Computed values

At the GGA-PBEsol level, CaZrF6 (space group R-3, No. 148) (remark: without LO-TO splitting) shows a top optical phonon of 621 cm⁻¹. As measured, CaZrF6 (Fm-3m) has a highest zone-centre phonon of 637 cm⁻¹ (powder, 295 K, micro-Raman).
At the r²SCAN level, scheelite-type ScVO4 (+1.5% (001) biaxial strain) (remark: without LO-TO splitting) shows a top optical phonon of 824 cm⁻¹. Experimentally, unstrained ScVO4 (I41/a) has a highest zone-centre phonon of 826.1 cm⁻¹ (powder, Raman).
At the HSE level, ordered CdSe0.6Te0.4 (space group Imm2, No. 44) (remark: without LO-TO splitting) shows a top optical phonon of 188 cm⁻¹.
At the MACE-MPA-0 (machine-learned potential) level, La5Nb2O12 (space group C2/m, No. 12) (remark: without LO-TO splitting) shows a top optical phonon of 615 cm⁻¹.
At the MACE-MPA-0 (machine-learned potential) level, ordered Hg0.5Cd0.5Se (space group R3m, No. 160) (remark: without LO-TO splitting) shows a top optical phonon of 173 cm⁻¹.
According to r²SCAN, Sr3Ca3GeO8 (space group C2/m, No. 12) (+3% biaxial strain in (001), no Poisson relaxation) (remark: without LO-TO splitting) has a top optical phonon of 510 cm⁻¹.
According to HSE, AgTaCl6 (space group R-3, No. 148) (-0.75% (0001) biaxial strain) (remark: without LO-TO splitting) has a top optical phonon of 381 cm⁻¹.
At the GGA-PBEsol level, Ta2O5 (space group Cmmm, No. 65) (sheared by +3.6% between the [100] and [010] axes) (remark: without LO-TO splitting) shows a top optical phonon of 855 cm⁻¹.